Calculated properties

crystal, space group, case, theory, volume [Å^3/atom], measured
WHfSe4, P3m1, -, rev-vdW-DF2, 22.7, -
Ga3PAsSb, Imm2, -, PET-MAD-S 1.6+D3(BJ) (machine-learned potential), 23.4, -
PbRuP2, R3m, -, PET-OMat-S (machine-learned potential), 23.2, -
rutile MoO2, P42/mnm, -, MACE-MPA-0 (machine-learned potential), 12.2, volume 11.02 Å³/atom (diffraction)
cubic bismuth stannate, -, -1% axial strain in the [001] direction, MACE-MPA-0 (machine-learned potential), 13.9, -
NaBiTe2, P4/mmm, -, MACE-MPA-0 (machine-learned potential), 32.2, -
InAlN2, P-6m2, -, r²SCAN, 12.6, -
BaYbPBr, R3m, -1.2% axial strain in the [0001] direction, GGA-PBE, 32.0, -
Nb2W2CN, P4mm, -, PET-OMat-S (machine-learned potential), 13.0, -
nickel selenide, P63mc, -, GGA-PBE, 19.0, NiSe (P63/mmc): volume 15.51 Å³/atom (diffraction)
Zr3Si3P8, P-6, under 20 GPa pressure, r²SCAN, 15.0, -
La2AuCoSb4, P-4m2, "(001) biaxial strain, ε = +1.5%", PET-OMat-S (machine-learned potential), 26.0, -
InGaSb2, P3m1, -, GGA-PBE, 33.3, -
AuInSn3, Cc, -1% axial strain in the [001] direction, GGA-PBE, 26.1, -
Ba2PbO4, Pbam, -, GGA-PBE, 18.4, Ba2PbO4 (I4/mmm): volume 17.53 Å³/atom (diffraction)
Co, Fm-3m, -, GGA-PBEsol, 10.4, volume 11.13 Å³/atom (diffraction)
AgCuSnBi, P3m1, -, MACE-MPA-0 (machine-learned potential), 23.1, -
corundum-type gallium oxide, -, "(0001) biaxial strain, ε = +1%", GFN1-xTB (tight binding), 10.6, "unstrained Ga2O3 (C2/m): volume 10.44 Å³/atom (273 K, diffraction)"
CuP2VSe6, C2, -, rev-vdW-DF2, 22.1, -
lithium iodide, Fm-3m, under 4 GPa pressure, GGA-PBEsol, 22.5, LiI (Fm-3m) at ambient pressure: volume 27.00 Å³/atom (diffraction)
Sr3SnZr2O9, Cmmm, under 12 GPa pressure, r²SCAN, 13.2, -
NiCu2Al, P2/m, "(001) biaxial strain, ε = -0.5%", PET-OMat-S (machine-learned potential), 12.0, -
TiTa2W3, P2/m, "(100) biaxial strain, ε = -1.2%", optB88-vdW, 16.6, -
rock-salt PbTe, Fm-3m, -, GGA-PBE, 35.6, "volume 33.36 Å³/atom (120 K, diffraction)"